Computed values

When C$_{3}$Cr$_{5}$Ga$_{2}$ (space group R$\bar{3}$m, rhombohedral) is calculated with PET-OMat-S (machine-learned potential) (remark: without LO-TO splitting), the top optical phonon is 663 cm-1.
Experimentally, CS2 (Cmce) has a highest zone-centre phonon of 1530 cm⁻¹ (ATR infrared). When CS2 (space group Pnma) is calculated with MACE-MPA-0+D3(BJ) (machine-learned potential) (remark: doubtful: it relaxed to a cell whose proportions differ from the given one's by over 8%; without LO-TO splitting), the top optical phonon is 1532 cm-1.